DFT results

Sr3Zr2TiO9 in Cmmm, orthorhombic was studied in SevenNet-0 (machine-learned potential), where its ΔHf equals -3.20 eV per atom. ordered GaP0.5As0.5 in P3m1, trigonal was studied in PET-OMAD-S+D3(BJ) (machine-learned potential), where its Voigt–Reuss–Hill shear modulus equals 40.77 GPa, its polycrystalline Young's modulus (Hill) equals 104.1 GPa, its elastic stiffness constant C11 equals 137.7 GPa, its elastic stiffness constant C12 equals 58.47 GPa, its elastic stiffness constant C13 equals 35.60 GPa and its elastic stiffness constant C33 equals 164.6 GPa. A two-dimensional crystal of chromium diselenide (CrSe2) (in the VSe2 lattice) was studied in DFT-LDA, where its DOS near EF (about ±0.2 eV) equals 0.721 states/eV per atom and its largest local magnetic moment (spin contribution) equals 0.000 Bohr magnetons. ordered In2S1.5Se1.5 in R32, rhombohedral (-3.6% biaxial strain in (10-10), no Poisson relaxation) was studied in PET-MAD-S 1.6 (machine-learned potential) (remark: without LO-TO splitting), where its highest Γ-point phonon frequency equals 337 1/cm. Within BLYP, TiCr2Ge6 in C222, orthorhombic ((001)-plane biaxial strain: -3%) (remark: doubtful) is found to have a DOS near EF (about ±0.2 eV) of 0.392 states/eV per atom and a spin polarization near EF of -16.37 %. Within WC, ordered BaFe2S1.5Se1.5 in Amm2, orthorhombic ([010]–[001] shear strain: +4.5%) (remark: doubtful) is found to have a DOS near EF (about ±0.4 eV) of 0.705 states/eV per atom, a strain energy of 3.184 meV/atom and a shear stress τ of 1.117 GPa. GaY2BBi4 in P3m1, trigonal was studied in GGA-PBE, where its density ρ equals 6.540 g/cm³, its average nearest-neighbour interatomic distance equals 2.750 Å, its unit-cell edge length a equals 4.439 Å, its unit cell dimension c equals 16.28 Å and its ⟨dNN⟩ (Y site, 4-fold coordination) equals 3.025 Å. Within GGA-PBE, Ba2Bi2O5 in P2_1/c, monoclinic (+2.4% biaxial strain in (001), no Poisson relaxation) is found to have a strain energy of 8.077 meV/atom and an average in-plane stress (σxx + σyy)/2 (tensile > 0) of 2.849 GPa. Within GGA-PBEsol, calcite LuBO3 in R-3c (-2% biaxial strain in the (0001) plane) is found to have a conduction-band effective mass of 0.49 m₀. CoNiSi4 in C2/m, monoclinic ((001)-plane biaxial strain: -0.75%) was studied in GGA-PBEsol, where its unit-cell edge length a equals 12.41 Å, its unit-cell parameter b equals 3.740 Å, its unit cell dimension c equals 6.580 Å, its density ρ equals 5.072 g/cm³, its average nearest-neighbour interatomic distance equals 2.288 Å and its shortest Si–neighbor distance in the first coordination shell equals 2.277 Å. Within DFT-LDA, L10 NiFe (+2% biaxial strain in (001), no Poisson relaxation) is found to have a calculated E_gap of 0.00 eV. Within GGA-PBE, ordered Ba0.5Sr0.5ZrO3 in Amm2, orthorhombic ((010)-plane biaxial strain: -3%) is found to have an atomic volume of 14.3 Å³ per atom. ordered Cd0.5Zn0.5Se0.5Te0.5 in P3m1, trigonal (+3% biaxial strain in (10-10), no Poisson relaxation) was studied in PBEsol+D3(BJ) (remark: doubtful: it includes the strain energy of another functional's geometry), where its strain energy equals 55.45 meV/atom. A two-dimensional crystal of Sb2OTe2 (-1.5% in-plane biaxial strain) was studied in HSE06@PBE, where its ionization potential equals 4.93 eV. AcBr3 in P63/m was studied in r2SCAN meta-GGA (remark: doubtful), where its hole effective mass mh* harmonically averaged over directions equals 1.551 m₀. Nb2Si in P-3m1, trigonal was studied in GGA-PBEsol, where its ρ0λ within the basal plane equals 10.14 10⁻¹⁶ Ω m² and its product of resistivity and electron mean free path along the c direction equals 13.39 10⁻¹⁶ Ω m². Within GGA-PBE, Pt2PdNiSi4 in Pm, monoclinic is found to have a ΔHf of -0.59 eV per atom. Within rVV10, GaAlNP in Pmm2 (remark: doubtful) is found to have a DOS near EF (about ±0.2 eV) of 0.033 states/eV per atom. PbGe3 in P-6m2, hexagonal (in the SnGe3 lattice) was studied in GGA-PBE, where its DOS near EF (about ±0.2 eV) equals 0.142 states/eV per atom. W2MoSi6 in C222 (+1% biaxial strain in the (001) plane) was studied in r2SCAN meta-GGA, where its calculated E_gap equals 0.00 eV. In the lab, MoSSe (P3m1) shows an optical gap of 1.68 eV (film, 1 layer, photoluminescence). MoSSe in P-6m2, hexagonal (-2.4% strain applied along the [1-100] axis) was studied in GW (G0W0 from PBEsol), where its calculated E_gap equals 1.08 eV. Within r2SCAN meta-GGA, NbVN2 in P-6m2, hexagonal (remark: doubtful: it includes the strain energy of another functional's geometry) is found to have an energy relative to the P-6 ordering of 8.486 meV/atom. Within BLYP, BaSn2PAs in P4mm is found to have a DOS near EF (about ±0.2 eV) of 0.504 states/eV per atom. L12 MnZn3 (without spin polarization) was studied in RPBE (remark: doubtful: it includes the strain energy of another functional's geometry), where its E − EFM (FM-initialized reference) equals 669.3 meV per Mn atom. Sr2IrPdO6 in I4/m, tetragonal was studied in GGA-PBE, where its average nearest-neighbour interatomic distance equals 2.103 Å and its unit-cell edge length a equals 5.402 Å. Mg2LaPd9 in R-3m (on the lattice of Mg2LaNi9) was studied in GGA-PBE, where its DOS near EF (about ±0.4 eV) equals 0.521 states/eV per atom. In the lab, unstrained Cu2ZnGeSe4 (I-42m) shows a volume of 21.73 Å³/atom (diffraction). stannite CZGSe in I-42m, tetragonal ((001)-plane biaxial strain: +3%) was studied in GGA-PBEsol, where its atomic volume equals 21.9 Å³ per atom. Within GGA-PBE, δ-Al3Ni2 in P-3m1 (+1.6% uniaxial strain along [0001], other dimensions held) is found to have a DOS near EF (about ±0.2 eV) of 0.272 states/eV per atom, a strain energy of 3.097 meV/atom and a σ_uniaxial (tensile > 0) of 4.391 GPa. Within SevenNet-0 (machine-learned potential), monoclinic cobalt diantimonide (-1.2% strain applied along the [100] axis) is found to have a strain energy of 0.669 meV/atom and a σ_uniaxial (tensile > 0) of -0.873 GPa. Within GGA-PBEsol, NaAgCl2 in P4/mmm, tetragonal ((110)-plane biaxial strain: +2.4%) is found to have a static dielectric constant ε0 of 12.6. Within optB86b-vdW, WCoCuAl in Pmm2 is found to have a calculated E_gap of 0.00 eV. Within GGA-PBEsol, Hf4CN3 in I4/mmm, tetragonal is found to have an atomic volume of 11.5 Å³ per atom.